{"formula": "Pb3ZrTi2O9", "sg": "Cm", "case": "+1% biaxial strain in the (001) plane", "xc": "PBEsol", "remark": "doubtful", "m_e* [m0]": 0.89}
{"formula": "TiCo6Ge6", "sg": "#191", "case": "+2% biaxial strain in the (11-20) plane", "xc": "LDA", "calculated band gap [eV]": 0.0}
{"formula": "copper indium oxide", "sg": "#33", "xc": "PBE", "V/N [Å^3/atom]": 18, "measured": "CuInO2 (R-3m): volume = 13.60 Å³/atom (diffraction)"}
{"formula": "Ga4Al2Sb2PN3", "sg": "#6", "case": "+1.6% uniaxial strain along [001]", "xc": "MACE-MPA-0 (machine-learned potential)", "V/N [Å^3/atom]": 19}